Simulation summary

According to DFT-r2SCAN, Au2SnSb2 (space group R-3m) (-1.5% biaxial strain in the (0001) plane) has a lattice constant a of 4.083 angstrom, a c lattice constant of 24.90 angstrom, a density ρ of 10.48 g/cm³, an average nearest-neighbor distance ⟨dNN⟩ of 2.847 angstrom, a shortest Sb–X distance (X in the first shell) of 2.853 angstrom and a distance from Sb to its farthest first-shell neighbor of 3.031 angstrom.

At the DFT-r2SCAN level, BIr₆Ti₂ (space group Fm3̄m) shows a lattice constant a of 7.915 angstrom, a density ρ of 16.88 g/cm³ and an average nearest-neighbor distance ⟨dNN⟩ of 2.216 angstrom.

According to r2SCAN+D3(BJ), HfTe5 (space group Cmcm) (-4.5% uniaxial strain along [100]) has a lattice constant a of 3.812 angstrom, a c lattice constant of 13.85 angstrom, a density ρ of 6.943 g/cm³, an average nearest-neighbor distance ⟨dNN⟩ of 2.866 angstrom, a shortest Hf–X distance (X in the first shell) of 2.909 angstrom and a mean transverse strain ε_trans of 0.929 %. When HfTe5 (Cmcm) is measured, a = 3.974, b = 14.492, c = 13.73 Å (diffraction, on the paper's own axes). When unstrained HfTe5 (Cmcm) is measured, the density is 6.806 g/cm³ (298 K, pycnometry).

At the DFT-r2SCAN level, Cd5ZnSSe5 (space group P3m1) shows a lattice constant a of 4.244 angstrom, a c lattice constant of 21.01 angstrom, a density ρ of 5.341 g/cm³ and an average nearest-neighbor distance ⟨dNN⟩ of 2.587 angstrom.